DFT results

According to PBE, BiNbO6Sr2 (Pmm2, orthorhombic) has an energy of formation of -2.40 eV/atom.
According to LDA, Hf2ZrSnTe8 (P2/m) (remark: doubtful: it includes the strain energy of another functional's geometry) has an energy of formation of -0.62 eV/atom.
At the rSCAN level, rutile GeO2 (remark: doubtful: it includes the strain energy of another functional's geometry) shows an energy of formation of -1.83 eV/atom. In the lab, it shows a formation enthalpy of -580 kJ/mol, or -2 eV/atom (α, tetragonal).
At the PET-OMAD-S (machine-learned potential) level, In2B3N5 (R3m) shows an energy of formation of -0.10 eV/atom.
According to BLYP, Ca2O6SnTi (Amm2, orthorhombic) has an energy of formation of -2.73 eV/atom.
According to PBE, YSc2In2N5 (Cm) has an energy of formation of -0.95 eV/atom.
At the SevenNet-0 (machine-learned potential) level, ordered In0.5Ga0.5AlO3 (R3, rhombohedral) shows an energy of formation of -2.35 eV/atom.
According to PBEsol, a sheet of AsSbSTe2 has an energy of formation of -0.09 eV/atom.
At the LDA level, ordered Ta0.4Nb0.6As (C2/m, monoclinic) (remark: doubtful: it includes the strain energy of another functional's geometry) shows an energy of formation of -0.24 eV/atom.
At the MACE-MPA-0 (machine-learned potential) level, SnTe (Cmcm, orthorhombic) (remark: doubtful: it includes the strain energy of another functional's geometry) shows an energy of formation of -0.27 eV/atom. As measured, SnTe (NaCl structure (B1), Fm-3m) has a formation enthalpy of -61.2 kJ/mol (298 K).
At the MACE-MPA-0 (machine-learned potential) level, BrNOs (P-6m2, hexagonal) (remark: doubtful: it includes the strain energy of another functional's geometry) shows an energy of formation of 0.96 eV/atom.
According to MACE-MPA-0 (machine-learned potential), CdSe3Zn2 (Cmc21, orthorhombic) has an energy of formation of -0.69 eV/atom.
At the r2SCAN level, ordered GeS0.25Se0.5Te0.25 (Pmm2, orthorhombic) (remark: doubtful: it includes the strain energy of another functional's geometry) shows an energy of formation of -0.09 eV/atom.
According to MACE-MPA-0 (machine-learned potential), CdSe (P63mc, hexagonal) has an energy of formation of -0.64 eV/atom. Measurements on CdSe (wurtzite, P63mc) find a formation enthalpy of -34.6 kcal/mol (298 K).
According to PBE, Cd4MgSe2Te4Zn (P3m1, trigonal) (remark: doubtful: it includes the strain energy of another functional's geometry) has an energy of formation of -0.53 eV/atom.
According to rev-vdW-DF2, CuO2Zn (P4/nmm, tetragonal) has an energy of formation of -0.86 eV/atom.
According to MS2, cubic PbTiO3 (Pm-3m) (started as Pmmm) has an energy of formation of -2.33 eV/atom. Experimentally, PbTiO3 (distorted CaTiO3 type, P4mm) has a formation enthalpy of -286.5 kcal/mol (298 K).
According to optB86b-vdW, TaZrS4 (P2/m) (remark: doubtful: it includes the strain energy of another functional's geometry) has an energy of formation of -1.44 eV/atom.
According to PBE, CGe2Si (R3m, rhombohedral) has an energy of formation of 0.52 eV/atom.
According to r2SCAN, Hg5S3Te2 (I-4m2) (remark: doubtful: it includes the strain energy of another functional's geometry) has an energy of formation of -0.17 eV/atom.
According to PBEsol, C3Ge3Si5Zr (P3m1, trigonal) has an energy of formation of 0.23 eV/atom.
At the PBEsol+D3(BJ) level, BrF4K (I4/mcm, tetragonal) (remark: doubtful: it includes the strain energy of another functional's geometry) shows an energy of formation of -1.78 eV/atom. Experiment gives it a formation enthalpy of -967.4 kJ/mol (quoted from Shagalov's 2010 dissertation).
According to vdW-DF2, AuBi4Co (C2/m, monoclinic) has an energy of formation of 0.35 eV/atom.
According to LDA, Se4TaW (Cmmm, orthorhombic) (remark: doubtful: it includes the strain energy of another functional's geometry) has an energy of formation of -0.29 eV/atom.
At the PBE level, AlInN3Sc (Imm2, orthorhombic) (remark: doubtful: it includes the strain energy of another functional's geometry) shows an energy of formation of -0.78 eV/atom.
At the r2SCAN level, O8RuV3 (Pmmm, orthorhombic) (remark: doubtful: it includes the strain energy of another functional's geometry) shows an energy of formation of -2.25 eV/atom.
At the PET-MAD-S 1.6 (machine-learned potential) level, willemite-II N4Si3 (I-43d, cubic) shows an energy of formation of -1.21 eV/atom. Experimentally, N4Si3 (P63) has a formation enthalpy of -828 kJ/mol (powder, 298.15 K, fluorine combustion calorimetry).
According to PBE, O6SnSr2Ti (I4/m, tetragonal) has an energy of formation of -2.68 eV/atom.
At the optB86b-vdW level, P2W (Cmc21, orthorhombic) (remark: doubtful: it includes the strain energy of another functional's geometry) shows an energy of formation of -0.41 eV/atom.
At the PBE level, Al2C4Ta3Ti3 (P3m1, trigonal) shows an energy of formation of -0.75 eV/atom.
According to PBEsol, cubic O3SrTi has an energy of formation of -3.24 eV/atom. In experiments on it, the formation enthalpy is -1680.7 kJ/mol (298 K).
According to PBEsol, KScZr2O6 (Amm2) has an energy of formation of -3.13 eV/atom.